Task: estimate the DFT (r2SCAN) result for the Pd-In compound PdIn<sub>2</sub> [R-3m, no. 166].
Answer: lowest zone-center optical phonon frequency (negative if imaginary) 65.56 1/cm

Q: What does HISS give for Al<sub>2</sub>B<sub>4</sub>As<sub>3</sub>P<sub>3</sub> [Cm, no. 8]?
A: The calculated energy gap is 0.97 eV.

Task: estimate the DFT (PBEsol) result for Na2HgSnSe3S [P1].
Answer: cell volume per atom 29.4 Å³/atom

Task: estimate the DFT (PBEsol) result for Cs2PdC2 [P-3m1].
Answer: cell volume per atom 28.2 Å³/atom
In the lab, Cs2PdC2 (P-3m1) shows a volume of 29.02 Å³/atom (diffraction).

Q: What does HSEsol give for YTaAs (yttrium tantalum arsenide) [I4/mmm, no. 139] ((001) in-plane biaxial strain of +1.5%)?
A: The calculated energy gap is 0.00 eV.

Q: What does BLYP give for Ga<sub>2</sub>In<sub>2</sub>P<sub>2</sub>SbAs [P2, no. 3]?
A: The largest normal-mode wavenumber at the simulation cell's Brillouin-zone center is 281.5 1/cm.

Task: estimate the hybrid DFT (HSE06) result for the Ca-La compound Ca<sub>3</sub>La<sub>2</sub> [R-3m, no. 166] (pressurized to 2 GPa).
Answer: cell volume per atom 38.3 Å³/atom

Q: What does hybrid DFT (HSE06) give for the Ag-Sn compound Ag<sub>7</sub>Sn [Fm-3m, no. 225]?
A: The calculated energy gap is 0.00 eV.

Task: estimate the optB86b-vdW result for CoNiB<sub>2</sub> (cobalt nickel boride) [Pmn2<sub>1</sub>, no. 31].
Answer: formation enthalpy -0.34 eV/atom

Task: estimate the DFT (PBEsol) result for the Mg-Ir-Ga compound MgIr<sub>2</sub>Ga [P4/mmm, no. 123] ((100) in-plane biaxial strain of +0.75%).
Answer: density of states within about 0.2 eV of the Fermi energy 0.303 states/eV per atom, ⟨v<sub>F</sub>⟩ 8.112 10⁵ m/s, total energy per atom referenced to zero strain 1.803 meV per atom and ⟨σ<sub>∥</sub>⟩ (tension positive) 2.775 GPa

Task: estimate the SOGGA result for ordered Sc<sub>0.5</sub>Al<sub>0.5</sub>N [P4/nmm, no. 129].
Answer: cell volume per atom 9.9 Å³/atom

Task: estimate the r2SCAN+D3(BJ) result for MgZnSSe [R3m] (+3% biaxial strain in the (10-10) plane).
Answer: mean high-frequency relative permittivity 4.939 and long-wavelength refractive index n<sub>∞</sub> averaged over polarisation directions 2.222

Q: What does r2SCAN-L give for the Pd-Hg compound Pd<sub>3</sub>Hg [I4/mmm, no. 139]?
A: The cell volume per atom is 16.6 Å³/atom.

Q: What does DFT (PBEsol) give for the Y-Ru-Ni compound Y<sub>4</sub>RuNi<sub>3</sub> [P4/mmm, no. 123]?
A: The cell volume per atom is 18.6 Å³/atom.

Task: estimate the DFT (PBEsol) result for zinc-blende Si<sub>0.5</sub>Ge<sub>0.5</sub>.
Answer: calculated direct band gap 1.634 eV

Task: estimate the r2SCAN+D3(BJ) result for Ga2Se2S [Cm] (-4.5% biaxial strain in the (100) plane).
Answer: total energy per atom referenced to zero strain 46.12 meV per atom

Q: What does DFT (r2SCAN) give for LiNbO3-type zinc metatitanate [R3c, no. 161] (under uniaxial strain of -0.8% in the [1-100] direction)?
A: The static dielectric constant is 32.9.
In the lab, unstrained ZnTiO3 (R-3) shows a static permittivity of 21 (ceramic, at microwave frequency).

Task: estimate the PET-OMAD-S (machine-learned potential) result for Ga<sub>6</sub>P<sub>4</sub>AsSb [P3m1, no. 156].
Answer: lowest zone-center optical phonon frequency (negative if imaginary) 36.63 1/cm, average κ<sub>L</sub> at 300 K 14.52 W/(m·K), lattice thermal conductivity perpendicular to the c axis at 300 K 17.76 W/(m·K), phonon thermal conductivity along the c-axis at 300 K 8.035 W/(m·K) and directionally averaged lattice thermal conductivity at 300 K without isotope scattering 14.97 W/(m·K)

Q: What does DFT (r2SCAN) give for Sc5SbAs4 [Immm]?
A: The lowest zone-center optical phonon frequency (negative if imaginary) is 77.95 1/cm.

Task: estimate the rSCAN result for Ru<sub>4</sub>TaCN<sub>4</sub> [P3m1, no. 156] (with the lattice vectors of TaMo<sub>4</sub>CN<sub>4</sub>).
Answer: density of states within about 0.2 eV of the Fermi energy 0.773 states/eV per atom

Task: estimate the DFT (PBEsol) result for the Pt-Cu-In compound Pt<sub>2</sub>CuIn [Cmmm, no. 65] (remark: without LO-TO splitting).
Answer: top zone-centre optical mode 216 1/cm

Task: estimate the PET-OMat-S (machine-learned potential) result for Hf2Mn [I4/mmm].
Answer: cell volume per atom 17.9 Å³/atom

Task: estimate the DFT (PBEsol) result for low cristobalite (silica).
Answer: lowest zone-center optical phonon frequency (negative if imaginary) 36.97 1/cm

Task: estimate the DFT (r2SCAN) result for MoSi2-type PdTi<sub>2</sub> [I4/mmm, no. 139] ((100) in-plane biaxial strain of -3%) (remark: without LO-TO splitting).
Answer: top zone-centre optical mode 330 1/cm

Task: estimate the DFT (PBEsol) result for SrLaIr [P3m1].
Answer: cell volume per atom 34.3 Å³/atom

Q: What does DFT (r2SCAN) give for the Ba-Ag-Au-Zn compound BaAgAu<sub>2</sub>Zn [I-4m2, no. 119]?
A: The crystallographic density D<sub>x</sub> is 9.868 g/cm^3, the avg. NN distance r<sub>NN</sub> is 2.877 Å, the cell parameter a is 4.480 Å, the unit-cell parameter c is 11.81 Å and the average nearest-neighbor distance at the 4-coordinate Ag site is 2.732 Å.

Task: estimate the DFT (r2SCAN) result for ordered Sc<sub>0.5</sub>In<sub>0.5</sub>N [R3m, no. 160].
Answer: crystallographic density D<sub>x</sub> 5.195 g/cm^3, avg. NN distance r<sub>NN</sub> 2.121 Å, cell parameter a 3.497 Å, unit-cell parameter c 34.00 Å and average nearest-neighbor distance at the 4-coordinate In site 2.159 Å

Q: What does DFT (PBEsol) give for Li<sub>3</sub>Na<sub>3</sub>TePo<sub>2</sub> [Imm2, no. 44] (under uniaxial strain of +0.75% in the [001] direction)?
A: The cell volume per atom is 29.0 Å³/atom.

Q: What does DFT (PBEsol) give for Hf<sub>2</sub>VTiN<sub>4</sub> (hafnium vanadium titanium nitride) [Pmm2, no. 25]?
A: The B<sub>0</sub> is 270 GPa.

Q: What does DFT (r2SCAN) give for Ga4AlP3As2 [R3m] (+1.5% biaxial strain in the (10-10) plane)?
A: The total energy per atom referenced to zero strain is 5.132 meV per atom and the ⟨σ<sub>∥</sub>⟩ (tension positive) is 2.526 GPa.

Q: What does DFT (r2SCAN) give for YSc2In2N5 [Cm] (+1.5% biaxial strain in the (001) plane) (remark: without LO-TO splitting)?
A: The top zone-centre optical mode is 608 1/cm.

Q: What does PET-OMAD-S (machine-learned potential) give for BaSr3O4 [P63/mmc]?
A: The average κ<sub>L</sub> at 300 K is 3.078 W/(m·K), the lattice thermal conductivity perpendicular to the c axis at 300 K is 2.630 W/(m·K), the phonon thermal conductivity along the c-axis at 300 K is 3.975 W/(m·K) and the directionally averaged lattice thermal conductivity at 300 K without isotope scattering is 3.083 W/(m·K).